Computed values

formula	symmetry	system	method	remark	result	experiment
1T-PtTe<sub>2</sub>	-	+2% equibiaxial strain in (10-10)	PBE+D3(BJ)	doubtful	mean Fermi velocity 5.321 10⁵ m/s	-
MoReS2Se2	P-6m2	+1.5% uniaxial strain along [11-20]	rev-vdW-DF2	-	density of states within about 0.2 eV of the Fermi level 0.427 states/eV per atom	-
VWS3Se	P3m1	-	PBE+D3(BJ)	-	lattice constant a 3.177 Å; lattice constant c 12.10 Å; density 6.434 g/cm³; mean distance to the nearest neighbour 2.393 Å; shortest distance from W to its first shell of neighbours 2.411 Å; longest distance from W to its first shell of neighbours 2.413 Å	-
MoSTe	F-43m, cubic	using the SnSTe cell parameters	DFT (PBE)	doubtful	density of states within about 0.4 eV of the Fermi level 0.864 states/eV per atom	-
Ba<sub>2</sub>In<sub>2</sub>O<sub>5</sub> (barium indium oxide)	Ima2, orthorhombic	-0.75% uniaxial deformation along [100]	HSE06@PBE	-	theoretical smallest direct gap 2.284 eV	Ba2In2O5 (Ima2): optical gap 2.94 eV (at an unstated temperature, by diffuse reflectance spectroscopy, on a polycrystal)
WMoSe3Te	-	sheet, -0.75% uniaxial strain in its plane, at right angles to a shortest lattice vector	RPBE	doubtful	electron affinity 3.8 eV	-
In2Te5	I4/m	+1.5% uniaxial strain along [001]	DFT (PBEsol)	-	volume 34 Å³/atom	unstrained In2Te5 (C2/c): volume 35.19 Å³/atom (diffraction)
L10 AuAg	P4/mmm	+3% uniaxial strain along [100]	MACE-MPA-0 (machine-learned potential)	without LO-TO splitting	top optical phonon 138 cm-1	-
ScVGe<sub>4</sub> (scandium vanadium germanide)	F222, orthorhombic	-1% equibiaxial strain in (010)	DFT (LDA)	-	density of states within about 0.2 eV of the Fermi level 0.440 states/eV per atom	-
Cd2ZnS2Se	Imm2	-3.6% uniaxial strain along [010]	DFT (PBEsol)	-	lattice constant a 4.070 Å; lattice constant b 11.72 Å; lattice constant c 5.935 Å; density 5.083 g/cm³; mean distance to the nearest neighbour 2.399 Å; shortest distance from Zn to its first shell of neighbours 2.304 Å	-
Rb<sub>2</sub>Li<sub>3</sub>NiO<sub>4</sub> (rubidium lithium nickel oxide)	Ibam, orthorhombic	-	PBE+U	-	volume 14 Å³/atom	-
CaGa<sub>2</sub>As<sub>2</sub> (calcium gallium arsenide)	R-3m, rhombohedral	+2% uniaxial deformation along [11-20]	DFT (r2SCAN)	-	lowest optical phonon at the zone centre (negative if imaginary) 74.79 cm⁻¹	-
ZnPtSeTe	P4/mmm, tetragonal	-	optB88-vdW	-	volume 21 Å³/atom	-
Al3P2As	P3m1	-	DFT (r2SCAN)	-	volume 21 Å³/atom	-
LuSi<sub>2</sub>NbO<sub>8</sub>	I-4m2, tetragonal	-	DFT (PBE)	-	energy of formation -2.8 eV/atom	-
Bi3SbTe6	Cm	+2% biaxial strain in the (100) plane, other dimensions held	PBE+D3(BJ)	-	mean distance to the nearest neighbour 3.094 Å; shortest distance from Bi to its first shell of neighbours 3.079 Å; longest distance from Bi to its first shell of neighbours 3.273 Å	-
Zn3S2Se	P3m1	+3.6% biaxial strain in the (0001) plane	Stillinger-Weber (force field)	-	volume 22 Å³/atom	-
ordered Hf<sub>0.5</sub>Zr<sub>0.5</sub>O<sub>2</sub>	Pc, monoclinic	-	SCAN	-	theoretical smallest direct gap 4.767 eV	-
La<sub>2</sub>LuAlO<sub>6</sub> (lanthanum lutetium aluminum oxide)	C2/m, monoclinic	+0.8% uniaxial deformation along [001]	MACE-MPA-0+D3(BJ) (machine-learned potential)	-	energy relative to the unstrained cell 0.666 meV/atom; uniaxial stress, positive in tension 2.124 GPa	-
ordered Sn<sub>0.25</sub>Si<sub>0.25</sub>Ge<sub>0.5</sub>	C2/m, monoclinic	-1% equibiaxial strain in (001)	PET-OMat-S (machine-learned potential)	-	energy relative to the unstrained cell 1.781 meV/atom; mean in-plane stress, positive in tension -1.121 GPa	-
W3VS8	P-6m2	-	PBE+D3(BJ)	-	energy of formation -1.0 eV/atom	-
ordered Sc<sub>0.8</sub>In<sub>0.2</sub>N	I4/mmm, tetragonal	-	SevenNet-l3i5+D3(BJ) (machine-learned potential)	-	lowest optical phonon at the zone centre (negative if imaginary) 108.3 cm⁻¹	-
TiPdSi2	Pmn21	-4.5% biaxial strain in the (001) plane, other dimensions held	DFT (PBE)	-	theoretical band gap 0.0 eV	-
TaNbCSi	R3m, rhombohedral	pressure: 2.5 GPa	DFT (r2SCAN)	-	theoretical band gap 0.0 eV	-